With r2SCAN+U, we obtain for MgTiSn(PO4)3 [No. 161] an EFG Vzz (Mg) of -0.85 ×10²¹ V/m², an EFG asymmetry parameter η at the Mg site of 0.00, a Mg NQCC (absolute value) of 4.09 MHz, a frequency of the uppermost Mg NQR line of 1.23 MHz, an EFG Vzz (Ti) of -9.21 ×10²¹ V/m² and an EFG asymmetry parameter η at the Ti site of 0.00.
Calculations on Sc4Au3Al [R-3m] with r²SCAN yield an avg. Bader vol. (Sc) of 11.3 Å^3, an avg. Bader vol. (Au) of 29.7 Å^3 and an avg. Bader vol. (Al) of 21.1 Å^3.
Calculations on MnGe [No. 194] with r²SCAN yield a ρλ along the worst axis of 16.1 ×10⁻¹⁶ Ω m² and a current spin polarization of 63 %.
Calculations on HfFe3Ge2 [No. 194] with r²SCAN yield a D(EF) with spin-orbit interaction of 0.56 per eV per atom.
With r²SCAN, we obtain for WNi2Pt [No. 119] a calculated bandgap energy of 0.00 eV.
Calculations on Sr2AuZn4Si3 [P-4m2] with r²SCAN yield a V/N of 19.3 Å^3/atom.
Calculations on Sc4NSe2S [P2/m] with r²SCAN yield an avg. Bader vol. (Sc) of 10.7 Å^3, an avg. Bader vol. (N) of 16.8 Å^3, an avg. Bader vol. (Se) of 27.6 Å^3 and an avg. Bader vol. (S) of 23.7 Å^3.
With r2SCAN+SOC, we obtain for BaHgP2O7 [No. 2] a magnitude of the valence-band spin splitting of 0.00 meV, a valence-band spin-splitting constant of 0.00 eV Å, a CB spin splitting of 0.00 meV and a linear spin-splitting coefficient of the conduction band of 0.00 eV Å.
With r²SCAN, we obtain for LuNi2Ge2 [No. 139] an E_f of -0.65 eV atom⁻¹.
When EuPd2 (Fd-3m) is measured, the ordered moment is 7 μB (single crystal, for Eu, magnetization). With r²SCAN, we obtain for cubic Laves phase EuPd2 a magnetic moment at the Eu site of 6.87 μ_B and a magnetic moment at the Pd site of -0.05 μ_B.
With r²SCAN, we obtain for LaPd4Ga2Al [No. 166] a number of 4s electrons per gallium atom in filled states of 1.1, an occupied Ga 4s band centre relative to EF of -6.95 eV, a number of 4p electrons per gallium atom in filled states of 2.2, an occupied Ga 4p band centre relative to EF of -3.22 eV, a number of 3p electrons per aluminum atom in filled states of 2.0 and an occupied Al 3p band centre relative to EF of -4.58 eV.
Calculations on BaHCl3 [P21/c] with r2SCAN+rVV10 shifted to the HSE06 gap yield a threshold energy for direct absorption of 1 per micrometer of 7.05 eV, a calculated absorption threshold measured from the band-gap energy of 0.21 eV, a threshold energy for direct absorption of 10 per micrometer of 7.38 eV, a direct contribution to the absorption coefficient at 589 nm of 0.00 per μm and a η_max of an ideal 0.5 μm thick solar cell (direct transitions only) of 0.0 %.
With r2SCAN+rVV10, we obtain for Cs2KBiCl6 [No. 14] an energy above the ground-state hull of 10 meV per atom, an atomisation energy per atom of 3.24 eV atom⁻¹, a ρ of 3.49 g cm⁻³ and a formation energy E_f calculated with spin–orbit coupling (SOC) of -1.909 eV atom⁻¹.
Calculations on VPd6Cu5 [No. 65] with r²SCAN yield a number of 3d electrons per vanadium atom in filled states of 3.7, an occupied V 3d band centre relative to EF of -2.41 eV, a number of 4d electrons per palladium atom in filled states of 9.4, an occupied Pd 4d band centre relative to EF of -3.03 eV, a number of 3d electrons per copper atom in filled states of 9.8 and an occupied Cu 3d band centre relative to EF of -2.32 eV.
With r²SCAN, we obtain for Pt3ZnAl2 [No. 123] a calculated Eg^SOC of 0.00 eV.
Calculations on NiPS [No. 29] with r²SCAN yield a ⟨q_Bader⟩(Ni) of 0.47 e, a ⟨q_Bader⟩(P) of 0.19 e and a ⟨q_Bader⟩(S) of -0.66 e.
Calculations on Sc5Si3 [No. 140] with r²SCAN yield a T_ord (mean field) of 175 K, a Curie–Weiss temperature of 167 K and a magnon band width of 445 meV.
Calculations on Ag2P2O5F2 [No. 15] with r2SCAN+rVV10 shifted to the HSE06 gap yield a nb(589 nm) of 1.66, a refractive index at 589 nm in a direction 38° from the a axis of 1.66 and a n (λ = 589 nm, E at 37° to c) of 1.72.
With r2SCAN+rVV10, we obtain for SbAs [No. 12] an EFG Vzz (Sb) of -17.4 ×10²¹ V/m², an EFG asymmetry parameter η at the Sb site of 0.19, a Sb NQCC (absolute value) of 228 MHz, a frequency of the uppermost Sb NQR line of 67.9 MHz, an EFG Vzz (As) of -9.03 ×10²¹ V/m² and an EFG asymmetry parameter η at the As site of 0.51.
Calculations on Sr4Al3Sn [No. 25] with r²SCAN yield a magnetisation μ0M of 0.029 T and a spin polarisation at the Fermi level of 0.0 %.
Calculations on TiMnRhAl [No. 119] with r²SCAN yield a bulk elastic modulus of 146 GPa.
With r²SCAN, we obtain for Ti12TaSn3 [Pmmm] a smallest titanium–titanium separation d_min of 2.50 Å, a nearest-neighbour Ti–Ta distance of 2.83 Å and a nearest-neighbour Ti–Sn distance of 2.90 Å.
Calculations on TaV2W2Si10 [No. 139] with r²SCAN yield a ⟨q_Bader⟩(Ta) of 0.92 e, a ⟨q_Bader⟩(V) of 0.89 e, a ⟨q_Bader⟩(W) of 0.13 e and a ⟨q_Bader⟩(Si) of -0.30 e.
Calculations on Y11Pt4Al9 [Cmmm] with r²SCAN yield a 4d-projected local density of states at the Fermi level per eV per yttrium atom of 0.56, a 5d-projected local density of states at the Fermi level per eV per platinum atom of 0.12 and a 3p-projected local density of states at the Fermi level per eV per aluminum atom of 0.28.
Calculations on Sc3NbAl8 [No. 160] with r²SCAN yield an interband part of Im ε(ω) at a photon energy of 0.5 eV of 54, an interband part of Im ε(ω) at a photon energy of 0.75 eV of 47, an interband part of Im ε(ω) at a photon energy of 1 eV of 34, an interband part of Im ε(ω) at a photon energy of 1.25 eV of 36, an interband part of Im ε(ω) at a photon energy of 1.5 eV of 36 and an interband part of Im ε(ω) at a photon energy of 2 eV of 30.
Calculations on K2MnF5 [No. 15] with HSE06 yield a calculated bandgap energy of 4.04 eV.
Calculations on NbRhGa [No. 187] with r²SCAN yield a real dielectric function ε1(633 nm) of 12 and an absorptive part ε2 of the complex permittivity for 633 nm light of 32.
With r2SCAN+rVV10, we obtain for RbHgInCl4 [No. 11] a calculated bandgap energy of 2.84 eV.
With r2SCAN+rVV10, we obtain for Tl3SbBr6 [No. 14] an avg. Bader vol. (Tl) of 31.6 Å^3, an avg. Bader vol. (Sb) of 20.3 Å^3 and an avg. Bader vol. (Br) of 37.8 Å^3.
Calculations on CuAu-ordered Ga0.5Al0.5As [No. 115] with r²SCAN yield an EFG Vzz (Ga) of -0.055 ×10²¹ V/m², an EFG asymmetry parameter η at the Ga site of 0.00, a Ga NQCC (absolute value) of 0.226 MHz, a frequency of the uppermost Ga NQR line of 0.113 MHz, an EFG Vzz (Al) of 0.038 ×10²¹ V/m² and an EFG asymmetry parameter η at the Al site of 0.00.
With r²SCAN, we obtain for NdGa6 [No. 125] an interband part of Im ε(ω) at a photon energy of 3 eV of 27 and an interband part of Im ε(ω) at a photon energy of 5 eV of 6.0.
With r2SCAN+rVV10, we obtain for C24H18CuN8O2 [No. 2] an EFG Vzz (Cu) of -7.02 ×10²¹ V/m², an EFG asymmetry parameter η at the Cu site of 0.22, a Cu NQCC (absolute value) of 37.3 MHz, a frequency of the uppermost Cu NQR line of 18.8 MHz, an EFG Vzz (O) of -18.0 ×10²¹ V/m² and an EFG asymmetry parameter η at the O site of 0.26.